| Formula | Space group | Case | Method | Remark | Result | observed |
|---|---|---|---|---|---|---|
| Na$_2$Cd$_3$GeTe$_3$Se$_3$ (111) | P1 | - | DFT-r2SCAN | - | specific surface energy 0.3 J/m2 | - |
| Na$_2$ThAs$_2$ | P$\bar{3}$m1 | - | HSE06 with spin-orbit coupling where it matters, averaged at 300 K | - | average effective mass of holes with the HSE06 hybrid functional 0.58 m0 | - |
| BaGe$_2$PN$_5$ | P2$_1$2$_1$2$_1$ | - | r2SCAN+rVV10 | - | modulus of rigidity 77 GPa; Young's modulus 198 GPa | - |
| ZnMn$_3$O$_7$ | P6$_3$ | - | DFT-r2SCAN | - | calculated density 4.96 g/cm³; energy above the convex hull of competing phases 42 meV atom⁻¹; crystal binding energy relative to isolated atoms 4.74 eV/atom | - |
| ScTiN2 | I41/amd | - | DFT-PBEsol | - | calculated density 4.97 g/cm³; energy above the convex hull of competing phases 25 meV atom⁻¹; DOS at the Fermi level 0.32 per eV per atom | - |
| ordered RuTe$_{1.75}$Se$_{0.25}$ (3$\bar{1}$$\bar{2}$1) | R3 | - | DFT-r2SCAN | - | specific surface energy 1.1 J/m2 | - |
| SnGeTeS | R3m | temperature: 300 | derived from AMSET without the carriers' screening of phonons (r2SCAN's bands fitted to HSE06's, with spin-orbit coupling), and from the phonons' Boltzmann equation (r2SCAN+rVV10) | - | peak p-type ZT at room temperature with the calculated lattice thermal conductivity 0.19 | - |
| NiMnIn2O6 | P21/c | - | r2SCAN+U | - | energy of the next band above the CBM at the same k-point, relative to the CBM 0.51 eV; minimum splitting between the top two valence bands near the VBM 0.00 eV; hole effective mass in the lightest direction 1.00 m0; maximum eigenvalue of the hole effective-mass tensor 11.09 m0; depth of the highest opposite-spin valence state below the valence band maximum 0.64 eV; splitting between the top two valence bands at the VBM 0.16 eV | - |
| ordered In$_{0.2}$Al$_{0.8}$As (10$\bar{2}$) | P2$_1$ | - | r2SCAN+rVV10 | - | specific surface energy 0.8 J/m2 | - |
| Na$_4$C$_4$As | P$\bar{3}$m1 | - | DFT-r2SCAN | - | calculated density 2.00 g/cm³; crystal binding energy relative to isolated atoms 4.34 eV/atom; DOS at the Fermi level 0.175 per eV per atom | - |
| CuAuGaAlTe$_4$ | I$\bar{4}$ | temperature: 300 | DFT-r2SCAN | - | lattice thermal conductivity along the most conductive direction at room temperature (BTE, r2SCAN) 1.51 W/(m·K); isotope-pure κ$_{ph}$ at room temperature, averaged over directions (BTE, r2SCAN) 1.41 W/(m·K); fractional four-phonon contribution to the inverse lifetime of heat-carrying phonons at room temperature from Boltzmann transport theory at the r2SCAN level 26.5 %; phonon mean-free-path at a normalised accumulated thermal conductivity of 0.5 at room temperature (Peierls–Boltzmann equation, r²SCAN) 32.1 nm; r2SCAN phonon thermal conductivity in the a direction at room temperature from Boltzmann transport theory 1.51 W/(m·K); lattice contribution to the thermal conductivity along b at room temperature (Boltzmann transport, r2SCAN meta-GGA) 1.51 W/(m·K) | - |
| Li$_3$LaTi$_2$Nb$_2$O$_{12}$ (211) | Pn$\bar{3}$ | - | DFT-r2SCAN | perhaps lowered by a distortion | specific surface energy 1.3 J/m2 | - |
| ThHf$_3$Zr$_4$TeS$_{23}$ | Pm | - | r2SCAN+rVV10 | - | calculated density 4.77 g/cm³; energy above the convex hull of competing phases 49 meV atom⁻¹; crystal binding energy relative to isolated atoms 5.28 eV/atom | - |
| Na16In4GeTe12 | I23 | - | DFT-r2SCAN | - | calculated smallest valence-to-conduction band separation at the same k-point 1.61 eV | - |
| β-PrZnPO | - | - | DFT-r2SCAN | - | calculated density 5.79 g/cm³; energy above the convex hull of competing phases -100 meV atom⁻¹ | - |
| NaBa$_2$SiO$_4$F | I4/mcm | - | DFT-r2SCAN | - | calculated density 4.63 g/cm³; crystal binding energy relative to isolated atoms 5.50 eV/atom | - |
| MgGeN2 | I-42d | - | DFT-HSE06 | - | atomic volume 12 Å^3/atom | - |
| TiV$_2$B$_6$ | Cmmm | - | DFT-r2SCAN | - | electrical resistivity at 300 K 11 μΩ cm | - |
| Ag$_2$CuCo$_3$O$_6$ | P$\bar{3}$m1 | - | r2SCAN+U | - | E$_f$ -1.0 eV/atom | - |
| FeCrO$_3$ (013) | Pna2$_1$ | - | r2SCAN+U | may be polar | specific surface energy 1.4 J/m2 | - |
| HgBiSb | C2/m | - | r2SCAN+rVV10, from the Fermi surface | - | mean plasma frequency 4.72 eV | - |
| Lu2ZrS5 | C2/c | - | r2SCAN+rVV10 with the gap of HSE06, with independent particles | - | largest principal static electronic refractive index n(0) 2.65; effective single-oscillator energy 5.0 eV | - |
| BaCu$_2$S$_2$ | I4/mmm | - | DFT-r2SCAN | - | net spin moment 0.0 μB per atom | - |
| RhTe (rhodium monotelluride) | R$\bar{3}$m | - | vdW-DF-cx | - | atomic volume 22 Å^3/atom | RhTe (P63/mmc): volume = 19.51 Å³/atom (diffraction) |
| KPrS$_2$ | R$\bar{3}$m | - | the Bethe-Salpeter equation (on r2SCAN's bands) | - | lowest singlet exciton binding energy from the Bethe–Salpeter equation 0.427 eV; energy offset ΔE of the lowest optically bright exciton from the lowest singlet state 50 meV; splitting between the lowest singlet and the first non-dark singlet 50 meV; total oscillator strength of the lowest bright exciton 4.71 per nm³; f$_{osc}$ (first bright exciton, optimal polarization) 7.1 per nm³; energy of the lowest singlet exciton relative to the lowest triplet 134.2 meV | - |
| Cs3PO4 | Pnma | - | DFT-r2SCAN | - | modulus of rigidity 13 GPa; Young's modulus 35 GPa | - |
| Li6BP(PO4)2 | Pm | - | r2SCAN+rVV10 | - | E$_f$ -2.3 eV/atom | - |
| Ti$_3$RuRh$_2$SiP$_2$ | Amm2 | - | r2SCAN+rVV10 | - | B$_0$ 226 GPa | - |
| Sn$_2$OIF | Cccm | gap: HSE06, wavelength: 248, period: 100, width: 30, height: 150 | r2SCAN with the gap of HSE06, with independent particles | - | optical constant n of the film at a wavelength of 248 nm 2.83; extinction coefficient κ of the film at a wavelength of 248 nm 1.85 | - |
| CoNiSi$_4$ (101) | P4/mmm | without spin polarization | DFT-PBEsol | - | specific surface energy 1.5 J/m2 | - |
| Ta$_2$V$_4$O$_9$ | Pbcn | - | r2SCAN+U with independent particles and r2SCAN+U's gap, where absorption reaches 1 per μm | by direct transitions alone, 0.08 eV above the indirect gap | photon energy at which the absorption coefficient reaches 1 μm⁻¹ 1.80 eV | - |
| Cs$_2$Cd$_3$Te$_4$ | Pnma | - | r2SCAN+rVV10 | - | B$_0$ 20 GPa | - |